Calculated properties

- tiemannite (mercuric selenide), P = 1 GPa: Stillinger-Weber (force field) average volume per atom 27.6 Å³ per atom [measured: HgSe (F-43m) at ambient pressure: volume = 28.15 Å³/atom (diffraction)]